Simulation summary

HSEsol predicts that the (001) orthorhombic KLiO surface (Cmce, No. 64) (12.8 Å film) has a calculated band-gap energy of 3.25 eV.

optPBE-vdW predicts that tetragonal YLu$_3$Cu$_4$C$_4$ (I$\bar{4}$2m, No. 121) has a calculated band-gap energy of 0.00 eV.

HSE gives monoclinic Zr$_8$N$_2$O (C2/m, No. 12) a calculated band-gap energy of 0.00 eV.

HSE03 gives a (100) thin film of Ta$_6$Ru$_5$Rh (about 12 Å thick ({110} on the underlying tetragonal axes)) a calculated band-gap energy of 0.00 eV.

HSE gives monoclinic Cd$_2$ZnHgSe$_2$Te$_2$ (Cm, No. 8) a calculated band-gap energy of 0.53 eV.

r²SCAN predicts that the (010) surface of ScWN3 (P21/m) (5.2 Å film) has a calculated band-gap energy of 1.39 eV.

HSE gives tetragonal BaCaTe$_4$ (P4/nbm, No. 125) a calculated band-gap energy of 0.88 eV.

r²SCAN gives the (001) tetragonal Pt$_8$Ni surface (I4/mmm, No. 139) (3.9 Å film) a calculated band-gap energy of 0.00 eV.

HSE predicts that the (100) surface of YIr2GaSi (P4/nmm) (4.1 Å film) has a calculated band-gap energy of 0.00 eV.

HISS gives orthorhombic Ti$_2$V$_2$Mn (Fmmm, No. 69) a calculated band-gap energy of 0.00 eV.

HSE predicts that the (010) monoclinic YBiO$_4$ surface (C2/c, No. 15) (5.5 Å film) has a calculated band-gap energy of 2.98 eV.

HISS gives the (0001) rhombohedral YLuO$_3$ surface (R$\bar{3}$, No. 148) (5.0 Å film) a calculated band-gap energy of 3.65 eV.

GGA-PBEsol predicts that tetragonal SrTiO3 (I4/mcm) has a calculated band-gap energy of 1.92 eV. Experiment gives it a band gap of 3.26 eV (perovskite, single crystal, 3 K, optical absorption).

HSE gives the (11-20) surface of Ru3Ir2Ni (P3m1) (4.0 Å film) a calculated band-gap energy of 0.00 eV.

N12-SX predicts that the (110) cubic BaMg$_3$ surface (Fm$\bar{3}$m, No. 225) (5.5 Å film) has a calculated band-gap energy of 0.00 eV.

HSE gives the (110) orthorhombic LuZn$_2$ surface (Imma, No. 74) (9.1 Å film) a calculated band-gap energy of 0.00 eV.